GaP (gallium phosphide), (110) facet, 7.8 Å thick film by GGA-PBE => average nearest-neighbour interatomic distance 2.359 angstrom, slab thickness between the outermost nuclei 6.282 angstrom, minimum distance between any two atoms 2.347 angstrom
tetragonal HfO2, (100) facet, 9.0 Å thick film by HSE06@PBE => calculated minimum vertical band gap 4.911 eV [measured: bulk HfO2 (phase not stated): smallest direct gap = 5.9 eV]
Cd2HgS3 (cadmium mercury sulfide) [I-4m2], neutral Hg vacancy, biaxially strained by +1% in the (001) plane, cell of 30 atoms by r²SCAN (remark: doubtful: the moment doesn't fit the electron count, so bands are partly filled on this k-mesh) => total spin moment per cell 0.895 Bohr magnetons, highest spin moment of any atom 0.072 Bohr magnetons
LiB4Ge [Pmmm], Pb atom occupying a Li lattice site, sublattice concentration 1/4 by GGA-PBE => cell parameter a 3.030 angstrom, unit cell dimension b 3.863 angstrom, cell parameter along the c axis 5.257 angstrom, average distance from the dopant site to its 12 nearest neighbors 2.782 angstrom, volume change per atom 7.565 %
GaIn6P7 (gallium indium phosphide) [R3m], neutral P vacancy (site 2 of 7), 42-atom simulation cell by GGA-PBEsol => calculated width of the largest electronic gap close to EF 0.266 eV, calculated E_gap (HOMO-LUMO) 0.000 eV
IrPtO4 [P-421m], (100) surface, 6.9 Å film by SevenNet-0 (machine-learned potential) => surface energy 0.93 J m⁻²
LuNi4P2 [P42/mnm], (001) surface, 5.3 Å film by GGA-PBE => density of electronic states g(E) within roughly 0.2 eV on either side of the Fermi level 0.955 states/eV per atom
ordered Cd0.5Zn0.5Te [P-4m2], neutral Zn on the Te site, pure-element reservoirs, 32-atom supercell by revPBE (remark: doubtful: it includes the strain energy of another functional's geometry) => ΔEf 2.57 eV
ordered Si0.125Ge0.875 [Pmm2], neutral Ge vacancy (site 2 of 5), supercell of 32 atoms, under silicon-rich conditions by GGA-PBE (remark: doubtful) => ΔEf 2.63 eV
alpha-Cr, (111) facet, 9.9 Å thick film by RPBE (remark: doubtful: it includes the strain energy of another functional's geometry) => surface energy 3.23 J m⁻² [measured: Cr (Im-3m): mean surface energy = 2.3 J/m² (solid at melting point)]
Sn2PtSSe5 [P3m1], neutral S-on-Sn antisite (site 2 of 2), 36-atom cell by rev-vdW-DF2 => average outward displacement of the defect's nearest neighbors -0.085 angstrom, maximum host-atom displacement 0.111 angstrom
Te5Se [C2], (100) facet, 17.6 Å thick film by HSE => calculated energy gap 0.86 eV
InTe (indium telluride) [P63/mmc], Pb atom occupying an In lattice site, sublattice concentration 1/16 by HSE (remark: doubtful) => total spin moment per cell 0.500 Bohr magnetons, highest spin moment of any atom 0.064 Bohr magnetons
Ba4SnPbO8 (barium tin lead oxide) [Cmmm] by DFT-LDA => electron effective mass 0.43 mₑ
wurtzite AlP [P63mc] by HSE => calculated width of the largest electronic gap close to EF 2.750 eV, calculated E_gap (HOMO-LUMO) 2.750 eV [measured: AlP (F-43m): band gap = 2.45 eV (300 K)]
LuS (lutetium sulfide) [P63/mmc], (10-10) facet, 15.7 Å thick film by r²SCAN => density of states at the Fermi energy 0.543 states/eV per atom
ZnSiN2 [P21/c] by PET-MAD-S 1.6 (machine-learned potential) => GH 92.28 GPa, polycrystalline Young's modulus (Hill) 236.9 GPa, highest Gamma-point phonon wavenumber of the calculated cell 914.6 cm⁻¹, Poisson's ratio (Voigt–Reuss–Hill average) 0.284, longitudinal wave velocity of the polycrystalline aggregate 8.095 km s⁻¹, transverse wave speed cT in a polycrystalline solid 4.449 km s⁻¹
K2S3 (potassium sulfide) [Cmc21] by PET-MAD-S 1.6 (machine-learned potential) => formation enthalpy -1.00 eV per atom [measured: formation enthalpy = -467.3 kJ/mol (powder, 298.15 K, National Bureau of Standards selected value from evaluated thermochemical measurements)]
intermetallic MgPb [Pmma], (100) facet, 16.0 Å thick film by LDA (VWN) (remark: doubtful: the cells may differ in a second way, such as a distortion that only some of them made, so their differences needn't come from the stated change) => density of electronic states g(E) within roughly 0.2 eV on either side of the Fermi level 0.405 states/eV per atom
Rb [Im-3m], K substituting for Rb, 1 in 32 by rev-vdW-DF2 (remark: doubtful: it includes the strain energy of another functional's geometry) => substitution energy E_sub 0.02 eV
intermetallic La3ScIn2 [P-3m1], (10-10) facet, 4.8 Å thick film by GGA-PBE => WF 3.03 eV
CdHg2Se3 (cadmium mercury selenide) [P3m1], neutral Hg vacancy (site 1 of 2), 24-atom simulation cell by HSE => calculated E_gap (HOMO-LUMO) 0.000 eV
Ge2PbC3 [P3m1], sheet, 1 layer by rev-vdW-DF2 => average nearest-neighbour interatomic distance 1.962 angstrom, thickness d from the bottommost to the topmost atom 7.624 angstrom, cell parameter a 2.999 angstrom
intermetallic Ru2Rh [C2/m] by r²SCAN => cell parameter a 9.769 angstrom, unit cell dimension b 2.707 angstrom, cell parameter along the c axis 6.361 angstrom, crystallographic density Dx 12.40 g cm⁻³, average nearest-neighbour interatomic distance 2.634 angstrom, β (conventional cell) 103.8 deg
intermetallic TaW2Mo [Cmm2] by PET-OMAD-S (machine-learned potential) => GH 93.20 GPa, polycrystalline Young's modulus (Hill) 249.2 GPa, Poisson's ratio (Voigt–Reuss–Hill average) 0.337, longitudinal wave velocity of the polycrystalline aggregate 4.766 km s⁻¹, transverse wave speed cT in a polycrystalline solid 2.363 km s⁻¹, Debye characteristic temperature from elastic data 313.1 K
TiSnS3Se [P3m1], Te atom occupying a Se lattice site, sublattice concentration 1/4 by DFT-LDA (remark: doubtful: it includes the strain energy of another functional's geometry) => substitution energy E_sub 0.48 eV
Sn3Ge6Se4S2Te3 [Cm] by DFT-LDA (remark: doubtful: it includes the strain energy of another functional's geometry) => formation enthalpy -0.22 eV per atom
Si3CGe2 [I-4m2], (100) facet, 7.2 Å thick film by GGA-PBEsol => surface energy 1.00 J m⁻²
fcc Ir [Fm-3m], (001) surface, 11.6 Å film by PET-MAD-S 1.6 (machine-learned potential) => surface energy 3.00 J m⁻²
ordered In0.75Ga0.25S, isolated sheet by GGA-PBEsol (remark: doubtful) => VBM depth below vacuum 6.43 eV
NbWCSi [Pmm2], N atom occupying a C lattice site, 12.5% N substitution by GGA-PBE => density of electronic states g(E) within roughly 0.4 eV on either side of the Fermi level 0.423 states/eV per atom
LaYCo2O6 (lanthanum yttrium cobalt oxide) [R32] by DFT-LDA => atomic volume 10.1 Å³ per atom